Simulation summary

crystal; space group; measured; method; computed band gap [eV]
BiAlO3; R-3; -; HSE06@PBE; 4.10
ordered BiSI0.5Cl0.5; Pmn2_1; -; r²SCAN+D3(BJ); 2.14
InTe; R3m; InTe (I4/mcm): band gap 0.22 eV (polycrystal, optical absorption); HSE06@PBE; 0.66
K5AuPBi; P6_3mc; -; DFT-LDA; 0.42